First-principles data

Crystal & Symmetry & Case & Theory & Remark & Result & experiment \\
\hline
hexagonal Co$_{3}$Ta & P6$_{3}$/mmc & (0001) face, 8.2 Å slab & hybrid DFT (HSE06) & doubtful: it includes the strain energy of another functional's geometry & surface energy 0.89 J/m² & - \\
tetragonal MnTaTi$_{2}$ & P4/mmm & (110) face, 12.6 Å slab & hybrid DFT (HSE06) & doubtful: it includes the strain energy of another functional's geometry & surface energy 2.54 J/m² & - \\
tetragonal TlHgCl & P4/nmm & (100) face, 8.7 Å slab & DFT (r2SCAN) & - & calculated smallest direct gap 2.383 eV & - \\
NaSr4B3N6 & Im-3m & - & DFT (PBEsol) & - & volume 15.0 Å³ per atom & volume 15.48 Å³/atom (diffraction) \\
monoclinic Y$_{4}$N$_{2}$STe$_{2}$ & C2/m & neutral tellurium vacancy (V$_{Te}$), 27-atom simulation cell & DFT (r2SCAN) & doubtful: the moment doesn't fit the electron count, so bands are partly filled on this k-mesh & net spin moment of the cell 0.667 μB; largest spin moment on one atom 0.032 μB & - \\
AgAuMg$_{2}$ & - & thin (110)-oriented layer, approx. thickness 9 Å, Cu instead of the outermost Ag & DFT (PBEsol) & doubtful & density of states within about 0.2 eV of the Fermi level 0.359 states/eV per atom & - \\
tetragonal InRu$_{4}$Sc$_{5}$ & P4/mmm & (101) face, 6.3 Å slab & vdW-DF2 & doubtful: it includes the strain energy of another functional's geometry & surface energy 1.69 J/m² & - \\
trigonal Zn$_{2}$BeSe$_{2}$Te & P3m1 & (11$\bar{2}$0) face, 9.9 Å slab & SCAN+rVV10 & - & ionization potential 5.81 eV & - \\
ZrKTe$_{2}$ & - & thin (11$\bar{2}$0)-oriented layer, around 8 Å in thickness, indices relative to the ordered structure's axes & DFT (r2SCAN) & - & work function 3.33 eV & - \\
tetragonal Mo$_{4}$V$_{3}$ & I4/mmm & (100) face, 4.6 Å slab & BEEF-vdW & doubtful: it includes the strain energy of another functional's geometry & surface energy 3.23 J/m² & - \\
tetragonal ZnSr$_{2}$O$_{2}$I$_{2}$ & I4/mmm & 2D slab, number of layers: 1 & HSE06+D3 & - & electron affinity 3.01 eV & - \\
BaMg8Al4 & I4/mmm & neutral Al-on-Mg antisite (10-fold site), 52-atom cell & DFT (PBEsol) & - & density of states within about 0.4 eV of the Fermi level 0.405 states/eV per atom & - \\